Simulation summary

ZnBeTe₂ [Pmn2₁], -1.2% uniaxial strain along [001] by GGA-PBEsol => εs 10.0
GaHf₂O [R3m] by r²SCAN => ρ_calc 12.00 g/cm3, average nearest-neighbor distance 2.445 Å, length of lattice vector a 3.092 Å, unit-cell edge length c 22.18 Å, mean Hf-site bond distance (CN = 3) 2.312 Å
Lu2O2Se [P-3m1] by HSE06+BSE => RI at 589 nm (incl. excitons) 2.416
TiMoZnAl [Pmmm] by r²SCAN => room-temperature resistivity 18.8 μΩ-cm
Ti₂CdC [R3m] by r²SCAN => D(E) averaged from about 0.2 eV below to about 0.2 eV above EF 0.551 states/eV per atom, ⟨vF⟩ 3.433 10⁵ m/s
SrPtO3 [Cmcm] by r2SCAN+D3(BJ)-ATM (remark: without LO-TO splitting) => highest phonon wavenumber at q = 0 (without LO–TO splitting) 643 cm^-1
RhCoO₄ [P2/m] by rVV10 (remark: doubtful) => maximum zone-centre phonon frequency ω_max of the modelled cell 550.3 cm^-1
SbSeCl [C2/m] by HSE06+D3(BJ) => calculated energy gap 1.26 eV
Zr₄C₃N [Cmmm] by r²SCAN => room-temperature resistivity 15.0 μΩ-cm
InTlNa₂Br₄ [P2/m], -3% uniaxial strain along [100] by N12-SX => calculated smallest direct gap 3.578 eV
MoWSi₂C₄ [P3m1], +2% uniaxial strain along [0001] by r²SCAN => length of lattice vector a 3.085 Å, unit-cell edge length c 11.26 Å, ρ_calc 6.875 g/cm3, average nearest-neighbor distance 1.932 Å, minimum first-shell distance around C 1.884 Å, maximum first-shell bond length around carbon 2.144 Å
Al₂AuPt₂Zr₃Mg [Amm2] by r²SCAN => ρ_calc 9.412 g/cm3, average nearest-neighbor distance 2.707 Å, length of lattice vector a 3.654 Å, lattice parameter b 12.50 Å, unit-cell edge length c 7.255 Å, mean Au-site bond distance (CN = 9) 2.735 Å
Mo₃W₄ [R3m] by r²SCAN => room-temperature resistivity 6.1 μΩ-cm
cassiterite (tin dioxide) by PET-OMAD-S (machine-learned potential) => modulus of rigidity (Hill average) 47.96 GPa, VRH Young's modulus 132.3 GPa, maximum zone-centre phonon frequency ω_max of the modelled cell 723.4 cm^-1, Voigt-Reuss-Hill Poisson ratio ν_VRH 0.379, polycrystalline P-wave velocity 5.996 km/s, speed of sound (shear waves, polycrystal) 2.646 km/s; vs measured: shear modulus = 101.7 GPa, Young's modulus = 233 GPa, Poisson's ratio = 0.29 (single crystal, Voigt-Reuss-Hill average of ultrasonic elastic constants), longitudinal speed of sound = 6.91 km/s (polycrystal, ultrasonic), transverse speed of sound = 3.4 km/s (cassiterite)
TiSi₂C₃ [P6₃mc] by GLLB-SC => hole effective mass (harmonic mean over directions) 0.619 m_e
Pd2InCu3 [P4/mmm], on the lattice of Pd2AgCu3 by HSE => calculated energy gap 0.00 eV
Be4Zn4S5Se3 [R3m] by GGA-PBEsol => mean atomic volume 17.7 Å³/atom
PbSnSr₆NF [F4̄3m] by GGA-PBEsol (remark: without LO-TO splitting) => highest phonon wavenumber at q = 0 (without LO–TO splitting) 374 cm^-1
GaIn₃PSb₃ [R3m], at 2 GPa by GGA-PBEsol => calculated energy gap 0.00 eV
Bi₂SnSr₂ [Cmc2₁] by r2SCAN+SOC => formation energy per atom -0.75 eV atom⁻¹
Ga₃ZnN₄ [P4̄3m] by HSE => D(E) averaged from about 0.4 eV below to about 0.4 eV above EF 0.388 states/eV per atom, maximum zone-centre phonon frequency ω_max of the modelled cell 681.2 cm^-1, E_mix (ref. ZnN and GaN, both F4̄3m) 24.32 meV atom⁻¹
Ti3NbAl2Ru6 [C2/m] by r²SCAN => ρ_calc 8.703 g/cm3, average nearest-neighbor distance 2.623 Å, length of lattice vector a 8.640 Å, lattice parameter b 6.114 Å, unit-cell edge length c 6.820 Å, angle between the a and c axes of the conventional cell 108.2 deg
Sc7InO12 [Pm] by HSE (remark: doubtful: it includes the strain energy of another functional's geometry) => E_mix (ref. Sc₂O₃ and In₂O₃, both Pnma) 6.195 meV atom⁻¹
AlLa₂Mg [P4/mmm] by HSE => D(E) averaged from about 0.2 eV below to about 0.2 eV above EF 0.715 states/eV per atom, ⟨vF⟩ 2.790 10⁵ m/s